formula & symmetry & lab value & functional & mean atomic volume [Å³ per atom] \\
\hline
LiCuS & Cmcm, No. 63 & - & vdW-DF-cx & 15.1 \\
orthorhombic palladium disulfide & - & volume 18.99 Å³/atom (diffraction) & optB86b-vdW & 19.1 \\